| Formula | Symmetry | Case | Functional | Remark | Result | experiment |
|---|---|---|---|---|---|---|
| Fe₃CoNi₂P₃ | No. 38 | - | PBEsol | doubtful: it includes the strain energy of another functional's geometry | E_form -0.58 eV/atom | - |
| TaNbCN | No. 187 | -1% equibiaxial strain in (0001) | PBEsol | - | lattice strain Δd/d0 of the (0001) planes 0.331 % | - |
| 3C-aluminum nitride | - | +2% equibiaxial strain in (111) | PBE | - | electron band mass 0.38 m₀ | - |
| monoclinic HfO2 | P21/c | -1.5% biaxial strain in the (001) plane | PBE | doubtful | E(ε) − E(0) 7.031 meV/atom | - |
| Al₃Ta₃N₈ | No. 6 | - | PET-OMat-S+D3(BJ) (machine-learned potential) | - | lowest optical-branch frequency at the BZ center (negative for an imaginary mode) 37.93 1/cm | - |
| zabuyelite (Li2CO3) | C2/c | -0.75% biaxial strain in the (100) plane | GLLB-SC | doubtful | hole eff. mass (directional harmonic avg.) 6.338 m₀ | - |
| Al₂TaNbO₈ | No. 8 | (001)-plane biaxial strain: +1.5%, cell clamped out of plane | PBE | - | E(ε) − E(0) 6.555 meV/atom; mean in-plane stress (negative in compression) 6.000 GPa | - |
| MgSc₆HfO₁₂ | No. 5 | -1.5% equibiaxial strain in (001) | PBE | - | lattice constant a 11.53 Å; b-axis length 9.025 Å; lattice parameter c 5.862 Å; calculated density 3.925 g/cm^3; avg. NN distance rNN 1.986 Å; minimum first-shell coordination distance d_min of Mg 2.113 Å | - |
| Hg4CdSeTe4 | I-4 | - | SevenNet-l3i5 (machine-learned potential) | - | C44 17.74 GPa; Hill-averaged Poisson ratio 0.347; polycrystalline longitudinal sound velocity 2.696 km s⁻¹; transverse wave speed cT in a polycrystalline solid 1.306 km s⁻¹; Debye characteristic temperature from elastic data 132.8 K | - |
| Rb₂WHgF₆ | No. 225 | - | SevenNet-l3i5 (machine-learned potential) | without LO-TO splitting | maximum zone-center phonon frequency (no LO-TO splitting) 582 1/cm | - |
| RuCo₂NiSi₈ | No. 12 | - | PBE | - | V/N 13.5 A^3/atom | - |
| SnTiO2S | Pmm2 | at 5 GPa | PBEsol | - | V/N 14.4 A^3/atom | - |
| PtAgCu₃ | No. 160 | (112̄0)-plane biaxial strain: +3.6%, cell clamped out of plane | MACE-MPA-0 (machine-learned potential) | - | E(ε) − E(0) 30.92 meV/atom; mean in-plane stress (negative in compression) 8.727 GPa | - |
| ordered CdSe₀.₅Te₀.₅ | No. 8 | -1% equibiaxial strain in (001) | PBEsol | - | lattice constant a 22.85 Å; b-axis length 4.407 Å; lattice parameter c 7.331 Å; calculated density 5.821 g/cm^3; avg. NN distance rNN 2.685 Å; minimum first-shell coordination distance d_min of Te 2.766 Å | - |
| Mg₄SnGeSi₂N₈ | No. 1 | - | PET-OMAD-S (machine-learned potential) | without LO-TO splitting | maximum zone-center phonon frequency (no LO-TO splitting) 836 1/cm | - |
| MoNbCN | No. 123 | - | PET-OMat-S (machine-learned potential) | - | K0 302 GPa | - |
| Sr₂ZrTiO₆ | No. 25 | - | rSCAN | doubtful | hole eff. mass (directional harmonic avg.) 1.374 m₀ | - |
| MgZn4S5 | R3m | - | PBEsol | - | electron band mass 0.18 m₀ | - |
| γ-silicon nitride | - | - | PBE | - | computed electronic band gap 3.36 eV | band gap 4.85 eV (powder, soft X-ray emission and absorption) |
| WGe2 | I4/mmm | - | LDA | - | electronic density of states near the Fermi level (within about 0.2 eV) 0.295 states/eV per atom; mean carrier speed at the Fermi energy 4.708 10⁵ m/s | - |
| wurtzite magnesium telluride | - | -3.6% equibiaxial strain in (0001) | PBEsol | - | lowest optical-branch frequency at the BZ center (negative for an imaginary mode) 31.00 1/cm; ⟨ε∞⟩ 5.648 | - |
| ordered In₀.₈Ga₀.₂Sb | No. 160 | - | PET-OMat-S (machine-learned potential) | - | lowest optical-branch frequency at the BZ center (negative for an imaginary mode) 22.49 1/cm | - |
| ZrSSe | P3m1 | - | LDA | - | computed electronic band gap 0.25 eV | ZrSSe (alloy, P-3m1): band gap 1.32 eV (optical absorption) |
| GaBAs₂ | No. 115 | - | PET-OMAD-S+D3(BJ) (machine-learned potential) | without LO-TO splitting | maximum zone-center phonon frequency (no LO-TO splitting) 613 1/cm | - |